Crystal  Symmetry  Case  Theory  Remark  Result  measured
ordered AlSe₀.₅S₀.₅  P3m1  P3m1 order with 33% unlike pairs  DFT (LDA)  -  calculated energy gap 1.24 eV  -
Sn₂Cd₂SSe₃  R3m  -  DFT (LDA)  -  calculated energy gap 0.00 eV  -
ordered Hf₀.₇₅Zr₀.₂₅O₂  P4̄2m  -  PET-OMAD-S (machine-learned potential)  -  volume 10.9 Å^3/atom  -
AlNi₆Mn  P4/mmm  -  DFT-PBEsol  -  magnetic moment per atom 0.63 μB/atom  AlNi6Mn (alloy, Pm-3m): saturation moment per atom = 0.4662 μB (vibrating sample magnetometer down to 4.2 K)
H2ZrTeO6  R-3  -  GW (G₀W₀@PBEsol)  -  calculated Eg^dir 5.091 eV  -
Al₂CdSe₂Te₂  Ama2  C2 order with 50% unlike pairs  MS2  doubtful: it includes the strain energy of another functional's geometry  E_form -0.62 eV atom⁻¹  -
Ca2TiSnO6  P4/mmm  -  MACE-MPA-0 (machine-learned potential)  -  volume 12.6 Å^3/atom  -
W2Mo2SSe7  P3m1  -0.8% biaxial strain in the (0001) plane  optB88-vdW  -  direction-averaged hole mass mh (harmonic mean) 1.136 m0  -